Simulation summary

CoPt2PdSi4 (space group Pm, No. 6) / PET-OMat-S (machine-learned potential) / mean atomic volume 14 Å3/atom
MoSiC2 (space group P3m1, No. 156) / PET-OMat-S (machine-learned potential) / softest optical mode frequency at q = 0 (negative if unstable) 142.8 cm^-1
wurtzite zinc sulfide (space group P63mc, No. 186), hexagonal wurtzite as starting point / PET-OMat-S+D3(BJ) (machine-learned potential) / E_f -0.9 eV atom⁻¹ [measured: ZnS (F-43m): formation enthalpy = -205.98 kJ/mol, or -1.0674 eV/atom (298 K, more stable of two crystalline forms)]
RuPdGe2 (space group Pmn21, No. 31) / r2SCAN / d_max from Pd to its first coordination shell 2.594 angstrom
Cu2CdZnO4 (space group Pm, No. 6) / AM05 / mean atomic volume 13 Å3/atom
FeNiB (space group Fmmm, No. 69) / PBE / mean atomic volume 9 Å3/atom
In3Li5O4 (space group P2, No. 3) / PBEsol+D3(BJ) (remark: doubtful: it includes the strain energy of another functional's geometry) / E_f -1.3 eV atom⁻¹
Sn2Ge2SeS2Te (space group Pm, No. 6), +0.8% strain applied along the [001] axis / LDA / computed bandgap 0.4 eV
ScInN2 (space group P4/mmm), +1% uniaxial strain along [001] / RPBE+SOC / E_strain 0.640 meV atom⁻¹ / uniaxial stress σ (positive in tension) 1.762 GPa
magnesium titanate (space group Imma, No. 74) / PBEsol / mean atomic volume 10 Å3/atom [measured: MgTiO3 (R-3): volume = 10.25 Å³/atom (diffraction)]
In5GaAs6 (space group Cm, No. 8), (001) in-plane biaxial strain of +2.4% / r2SCAN / cell length a 22.39 angstrom / b 4.373 angstrom / length of lattice vector c 7.330 angstrom / density 5.312 g/cc / mean nearest-neighbor separation 2.599 angstrom / shortest bond length from In to its first coordination sphere 2.627 angstrom
Na2PtO3 (space group Fddd), -1% biaxial strain in the (001) plane / PBE / computed Eg^dir 1.594 eV
SrHfBi2Sb4 (space group P4/mmm, No. 123), (001) in-plane biaxial strain of +3% / PBE (remark: doubtful) / DOS at EF 0.542 states/eV per atom
AsSbSTe2 (space group R3m, No. 160), under 4 GPa pressure / HSE06@PBE (remark: doubtful: the step to a band edge, which was taken from another method's bands, may not hold here) / computed Eg^dir 0.214 eV
SnGeSi2O8 (space group P1), +0.5% biaxial strain in the (001) plane / PBE / CBM effective mass 0.66 m_0
AgBeN (space group P21/c, No. 14) / PBEsol / average of the 11 shortest interatomic distances from the Ag site 2.698 angstrom
HfSi3O8 (space group P3m1, No. 156) / LDA / computed Eg^dir 4.433 eV
SrIn2Ta2O9 (space group I4/mmm, No. 139), under 4 GPa pressure / SevenNet-0 (machine-learned potential) / mean atomic volume 13 Å3/atom
Ni3Hg2Ga (space group P4/mmm, No. 123), +1.5% strain applied along the [110] axis / PET-OMat-S (machine-learned potential) / mean atomic volume 15 Å3/atom
W3ZrS6Se2 (space group Imm2, No. 44) / PBE+D3(BJ) / N(E) within ~0.4 eV of EF 0.306 states/eV per atom
Nb4Zn3Ga6Si3 (space group Pmm2, No. 25) / LDA / N(E) within ~0.4 eV of EF 0.282 states/eV per atom
NaCl-type cerium monosulfide / r2SCAN / bulk modulus B 90 GPa [measured: bulk modulus = 82 GPa (static compression)]
WZ indium phosphide / PET-OMat-S (machine-learned potential) (remark: without LO-TO splitting) / ω_max(Γ) 312 cm^-1 [measured: InP (zinc blende, F-43m): highest zone-centre phonon = 302 cm⁻¹ (confocal micro-Raman)]
alpha-titanium / PBEsol / N(E) within ~0.2 eV of EF 1.046 states/eV per atom